{"formula": "TiCo2Al", "sg": "P4/mmm", "case": "-2.4% uniaxial strain along [001]", "xc": "PBEsol", "remark": "without LO-TO splitting", "top zone-centre optical mode [1/cm]": 429}
{"formula": "Y3Sc2InN6", "sg": "Pm", "xc": "PBEsol", "minimum distance from Sc to its nearest neighbors [Å]": 2.235, "first-shell Sc bond distance (max.) [Å]": 2.373}
{"formula": "ordered PbS₀.₅Se₀.₂₅Te₀.₂₅", "sg": "#65", "xc": "PBE", "ΔE_f [eV atom⁻¹]": -0.48}
{"formula": "ReHfTe₄", "sg": "#156", "xc": "r2SCAN+rVV10", "calculated band-gap energy [eV]": 0.00}
{"formula": "Cd₂ZnSe₃", "sg": "#119", "case": "(001) biaxial strain, ε = -2%", "xc": "PBE", "calculated smallest direct gap [eV]": 0.581, "expt.": "unstrained Cd2ZnSe3 (alloy, P63mc): band gap = 1.99 eV (295 K, photoluminescence)"}
{"formula": "BN", "sg": "#187", "xc": "GFN1-xTB (tight binding)", "elastic stiffness constant C44 [GPa]": 0.40, "polycrystalline Poisson's ratio ν (Hill average)": 0.240, "expt.": "BN (F-43m): Poisson's ratio = 0.12 (single crystal, dense-aggregate value from single-crystal elastic constants)"}
{"formula": "ordered HgS₀.₄Se₀.₆", "sg": "#119", "xc": "PET-OMat-S (machine-learned potential)", "ΔE_f [eV atom⁻¹]": -0.16}
{"formula": "RbCsPtI₆", "sg": "#216", "xc": "PBEsol", "ΔE_f [eV atom⁻¹]": -1.02}
{"formula": "SrGa₂", "sg": "#191", "case": "-0.8% [1-100] uniaxial strain", "xc": "PET-OMAD-S (machine-learned potential)", "volume per atom [A^3/atom]": 24.9}
{"formula": "ordered W₀.₅Mo₀.₅Te₂", "sg": "#187", "xc": "optB88-vdW", "elastic stiffness constant C33 [GPa]": 41.52, "elastic stiffness constant C44 [GPa]": 13.31, "polycrystalline Poisson's ratio ν (Hill average)": 0.225}
{"formula": "Hf₂TiC₃", "sg": "#164", "xc": "PBE", "cell length a [Å]": 3.225, "length of lattice vector c [Å]": 7.864, "D_calc [g/cc]": 10.33, "⟨d_NN⟩ [Å]": 2.265, "minimum distance from Ti to its nearest neighbors [Å]": 2.229, "first-shell Ti bond distance (max.) [Å]": 2.229}
{"formula": "RuCo₃NiSi₁₀", "sg": "#8", "case": "under uniaxial strain of +2% in the [010] direction, other dimensions fixed", "xc": "r2SCAN", "average DOS within approximately ±0.4 eV of the Fermi level [states/eV per atom]": 0.337, "strain energy per atom [meV per atom]": 4.499, "uniaxial normal stress (compression negative) [GPa]": 5.447}
{"formula": "AsSbSe3", "sg": "R3m", "xc": "PET-OMAD-S+D3(BJ) (machine-learned potential)", "G_Hill [GPa]": 28.84, "aggregate Young's modulus Y (VRH) [GPa]": 73.23, "elastic stiffness constant C11 [GPa]": 106.9, "elastic stiffness constant C12 [GPa]": 31.49, "elastic stiffness constant C13 [GPa]": 36.74, "elastic stiffness constant C33 [GPa]": 64.33}
{"formula": "ordered RuNi₃Ge₀.₅Si₁.₅", "sg": "#6", "xc": "PBEsol", "D_calc [g/cc]": 8.568, "⟨d_NN⟩ [Å]": 2.333, "cell length a [Å]": 5.100, "cell length b [Å]": 3.716, "length of lattice vector c [Å]": 7.274, "β (conventional cell) [deg]": 90.79}
{"formula": "c-Si", "case": "external pressure of 1.5 GPa", "xc": "PBE", "bulk elastic modulus [GPa]": 96, "expt.": "Si (diamond, Fd-3m) at ambient pressure: bulk modulus = 99 GPa"}
{"formula": "Ge₂SiN₄", "sg": "#160", "xc": "PET-OMat-S (machine-learned potential)", "volume per atom [A^3/atom]": 9.6}
{"formula": "wurtzite GaN", "case": "(0001) biaxial strain, ε = -1.5%", "xc": "PBE0@PBE", "calculated band-gap energy [eV]": 3.68, "expt.": "unstrained GaN (2H, P63mc): band gap = 3.39 eV (direct)"}
{"formula": "Cu₂FeSiTe₄", "sg": "#42", "case": "(001) biaxial strain, ε = -1.6%", "xc": "PBE+U", "net magnetization [μB/atom]": 0.00}
{"formula": "Sn₂RuTaO₆", "sg": "#225", "xc": "PBE", "net magnetization [μB/atom]": 0.10}
{"formula": "Ni2PCl", "sg": "P-4m2", "xc": "PET-OMat-S (machine-learned potential)", "G_Hill [GPa]": 22.83, "aggregate Young's modulus Y (VRH) [GPa]": 62.40, "elastic stiffness constant C11 [GPa]": 110.6, "elastic stiffness constant C12 [GPa]": 31.95, "elastic stiffness constant C13 [GPa]": 68.66, "elastic stiffness constant C33 [GPa]": 205.1}
{"formula": "MgSnN2", "sg": "P3m1", "xc": "mBJ", "calculated smallest direct gap [eV]": 0.685, "expt.": "MgSnN2 (alloy, Fm-3m): band gap = 2.3 eV"}
{"formula": "AlTaO4", "sg": "P-4m2", "xc": "LDA", "D_calc [g/cc]": 7.936, "⟨d_NN⟩ [Å]": 1.893, "cell length a [Å]": 3.354, "length of lattice vector c [Å]": 5.057, "mean bond length between the Al site and its 4 nearest neighbours [Å]": 1.894, "expt.": "AlTaO4 (alumotantite, Pbcn): density = 7.47 g/cm³"}
{"formula": "Sn₂PbSi₂", "sg": "#160", "xc": "SevenNet-0 (machine-learned potential)", "lowest Γ-point phonon frequency excluding acoustic modes (imaginary reported as negative) [1/cm]": 19.87}
{"formula": "ZrTaMoSi₆", "sg": "#3", "xc": "r2SCAN", "average DOS within approximately ±0.2 eV of the Fermi level [states/eV per atom]": 0.285}
{"formula": "MnFeCo₃Ni₃", "sg": "#115", "case": "external pressure of 6 GPa", "xc": "PBEsol", "cell length a [Å]": 3.479, "length of lattice vector c [Å]": 6.808, "D_calc [g/cc]": 9.345, "⟨d_NN⟩ [Å]": 2.424, "minimum distance from Fe to its nearest neighbors [Å]": 2.414, "first-shell Fe bond distance (max.) [Å]": 2.460}
{"formula": "Li₅SbO", "sg": "#216", "xc": "PBE", "calculated band-gap energy [eV]": 0.71}
{"formula": "WPtS₄", "sg": "#10", "case": "external pressure of 1 GPa", "xc": "vdW-DF-cx", "average DOS within approximately ±0.2 eV of the Fermi level [states/eV per atom]": 0.476}
{"formula": "NbTaCSi", "sg": "R3m", "case": "on the lattice of HfTaCSi", "xc": "PBEsol", "average DOS within approximately ±0.2 eV of the Fermi level [states/eV per atom]": 0.674, "average Fermi velocity [10⁵ m/s]": 4.993}
{"formula": "SnZnO₂", "sg": "#187", "xc": "MACE-MPA-0 (machine-learned potential)", "remark": "doubtful: the cell is unstable against strain in DFT", "elastic stiffness constant C11 [GPa]": 108.2, "elastic stiffness constant C12 [GPa]": 140.9, "elastic stiffness constant C13 [GPa]": 76.85, "elastic stiffness constant C33 [GPa]": 107.3, "elastic stiffness constant C44 [GPa]": 8.14}
{"formula": "Ga₃P₃H₂", "case": "isolated sheet", "xc": "PBEsol", "remark": "doubtful", "ionization energy [eV]": 3.53}
{"formula": "M'-type YTaO₄", "case": "under uniaxial strain of +2% in the [010] direction, other dimensions fixed", "xc": "PBEsol", "hole effective mass (harmonic mean over directions) [m_e]": 2.529}
{"formula": "zinc-blende GaP", "sg": "F-43m", "case": "+1% biaxial strain in the (110) plane", "xc": "PBEsol", "D_calc [g/cc]": 4.105, "⟨d_NN⟩ [Å]": 2.360, "minimum distance from Ga to its nearest neighbors [Å]": 2.360, "first-shell Ga bond distance (max.) [Å]": 2.371, "(110) out-of-plane strain [%]": -0.522, "expt.": "unstrained GaP (cubic, F-43m): density = 4.1 g/cm³ (293 K)"}